Simulation summary

According to PBEsol, HgCd3SeTe3 [P3m1] (remark: without LO-TO splitting) has a maximum zone-center phonon frequency (no LO-TO splitting) of 180 cm⁻¹. According to PBEsol, RbCaSbCl6 [P312, No. 149] (remark: without LO-TO splitting) has a maximum zone-center phonon frequency (no LO-TO splitting) of 255 cm⁻¹. At the r²SCAN+rVV10+SOC level, Mg2Cd2HgTe5 [R3m] (at 3 GPa) shows a volume of 32.0 Å³/atom. At the HSE06+D3(BJ) level, HSbS2 [C2/m, No. 12] ((010) plane strained biaxially by +2.4%, remaining dimensions unchanged) (remark: without LO-TO splitting) shows a maximum zone-center phonon frequency (no LO-TO splitting) of 2630 cm⁻¹. According to DD-r²SCANH, Al2Se2Te [I4_1md, No. 109] (at p = 8 GPa) has a calculated band gap of 3.14 eV. According to PBEsol, Pt3Pd3Ag3InGa2 [Cmm2] has a longitudinal sound speed in the polycrystalline material of 4.212 km/s, a polycrystalline transverse sound velocity of 1.947 km/s and a θ_D from elastic constants of 262.1 K. At the PBEsol level, CuInSn [P4/nmm, No. 129] shows a basal-plane ρλ of 9.743 10⁻¹⁶ Ω m², a product of resistivity and electron mean free path along the c direction of 10.83 10⁻¹⁶ Ω m², an isotropic Poisson ratio (VRH) of 0.336, a longitudinal sound speed in the polycrystalline material of 3.680 km/s, a polycrystalline transverse sound velocity of 1.829 km/s and a θ_D from elastic constants of 221.2 K. At the PBEsol level, Y3Mg [Pm-3m, No. 221] shows an average DOS within approximately ±0.2 eV of the Fermi level of 1.662 states/eV per atom, a mean magnitude of the group velocity on the Fermi surface of 2.098 10⁵ m/s, a ħω_p (directional average) of 3.171 eV and a bulk resistivity × MFP, directional mean of 12.51 10⁻¹⁶ Ω m². At the r²SCAN level, MoCu5 [Cmmm] shows a mass density of 9.331 g/cm3, a mean distance to the closest neighbouring atom of 2.496 Å, a unit cell dimension a of 4.240 Å, a b-axis length of 8.191 Å, a cell length c of 4.240 Å and a mean distance between the copper site and the 12 closest atoms of 2.634 Å. At the r²SCAN+rVV10 level, PtTe [R-3m, No. 166] (uniaxial strain ε = +2.4% along [1-100]) shows an average DOS within approximately ±0.2 eV of the Fermi level of 0.445 states/eV per atom and a mean magnitude of the group velocity on the Fermi surface of 8.256 10⁵ m/s. According to r²SCAN, ScAgGa [P-6m2, No. 187] (uniaxially strained by +1.5% along [1-100], zero transverse strain) has a wavenumber of the lowest-lying optical phonon at the Brillouin zone centre (negative if imaginary) of 95.02 cm⁻¹. According to PBEsol, Ga2AlPN2 [P3m1, No. 156] has a bulk modulus of 129 GPa. At the HSE06+D3(BJ) level, Bi3AsSe6 [R3m, No. 160] shows a calculated band gap of 0.56 eV. According to r²SCAN+D3(BJ), RbSnInBr4Cl2 [C2] has a wavenumber of the lowest-lying optical phonon at the Brillouin zone centre (negative if imaginary) of -27.67 cm⁻¹, an orientationally averaged electronic relative permittivity ε_r,∞ of 3.253 and a static refractive index n(0) averaged over directions of 1.804. According to PET-OMAD-S (machine-learned potential), B19 VPt [Pmma] (+4.5% uniaxial strain along [001]) has a wavenumber of the lowest-lying optical phonon at the Brillouin zone centre (negative if imaginary) of 84.27 cm⁻¹. According to HSE06, δ-Pd2Al3 ((11-20)-plane biaxial strain: +2%) has a volume of 16.3 Å³/atom. According to HSE06, CoIrGe2 [Pmn2_1, No. 31] (uniaxial strain ε = -1% along [010]) (remark: doubtful: it relaxed to a cell whose proportions differ from the given one's by over 8%) has a wavenumber of the lowest-lying optical phonon at the Brillouin zone centre (negative if imaginary) of 85.07 cm⁻¹. At the HSE06 level, Sc3ZrSn2 [P-4m2, No. 115] (remark: doubtful: it includes the strain energy of another functional's geometry) shows a formation enthalpy of -0.63 eV atom⁻¹. According to r²SCAN+D3(BJ)-ATM+SOC, barium triselenide [Cmcm, No. 63] (remark: doubtful: it includes the strain energy of another functional's geometry) has a relative total energy (P-421m phase taken as zero) of 80.34 meV atom⁻¹. According to r²SCAN, Pd3FeAg2 [P4/mmm, No. 123] has a volume of 15.4 Å³/atom. At the PBEsol level, ZnRhF6 [R-3] (+1.6% biaxial strain in the (0001) plane) (remark: without LO-TO splitting) shows a maximum zone-center phonon frequency (no LO-TO splitting) of 599 cm⁻¹. As measured, unstrained CoFe (Pm-3m) has a saturation moment per atom of 2.42 μB (ordered alloy). At the r²SCAN level, B2 CoFe [Pm-3m] (-2.4% biaxial strain in the (110) plane) shows a magnetic moment per atom of 2.39 μB/atom. As measured, MgScAlO4 (R-3m) has a thermal conductivity of 4.2 W/(m K) (295 K, laser flash). According to PBEsol, MgScAlO4 [Imma] has a mean κ_lat (T = 300 K) of 21.07 W/m·K and an orientation-averaged phonon thermal conductivity at room temperature for isotopically pure material of 21.21 W/m·K. According to MACE-MPA-0 (machine-learned potential), BaLa2Ru [R3m] has a wavenumber of the lowest-lying optical phonon at the Brillouin zone centre (negative if imaginary) of 26.41 cm⁻¹. At the PBEsol level, SrSc2HfO6 [R-3, No. 148] shows a calculated band gap of 4.43 eV. At the PET-OMat-S (machine-learned potential) level, LaCu3 [R-3m] shows a wavenumber of the lowest-lying optical phonon at the Brillouin zone centre (negative if imaginary) of 70.42 cm⁻¹. At the HSE06 level, CdHgZn2Te4 [Cm, No. 8] (uniaxial strain ε = -1% along [100]) shows a unit cell dimension a of 14.72 Å, a b-axis length of 4.489 Å, a cell length c of 7.822 Å, a mass density of 6.216 g/cm3, a mean distance to the closest neighbouring atom of 2.700 Å and a d_min(Cd–first shell) of 2.816 Å. In the lab, unstrained Sn (body-centred tetragonal, I41/amd) shows a = 5.832, c = 3.181 Å (298 K). In the lab, unstrained Sn (white tin, I41/amd) shows a density of 7.29 g/cm³ (288 K). At the r²SCAN level, beta-tin (uniaxial strain ε = -1.5% along [110]) shows a unit cell dimension a of 5.829 Å, a cell length c of 3.226 Å, a mass density of 7.194 g/cm3, a mean distance to the closest neighbouring atom of 3.024 Å, a d_min(Sn–first shell) of 3.024 Å and a d_max from Sn to its first coordination shell of 3.226 Å. According to r²SCAN+rVV10, NbS [P-6m2] (+2% biaxial strain in the (10-10) plane) has an average DOS within approximately ±0.2 eV of the Fermi level of 0.620 states/eV per atom, a mean magnitude of the group velocity on the Fermi surface of 5.734 10⁵ m/s, an elastic strain energy of 13.46 meV atom⁻¹ and an average in-plane stress (σ_xx + σ_yy)/2 (tensile > 0) of 6.995 GPa. According to PBEsol, Ti3VRu4 [Im-3m] has a bulk modulus of 244 GPa. At the PBEsol level, PdAu3 [I4/mmm] (remark: without LO-TO splitting) shows a maximum zone-center phonon frequency (no LO-TO splitting) of 176 cm⁻¹. Measurements on unstrained MoP (P-6m2) find a volume of 14.35 Å³/atom (diffraction). According to HSE06, molybdenum phosphide [P-6m2, No. 187] ((0001)-plane biaxial strain: +0.5%) has a volume of 14.2 Å³/atom.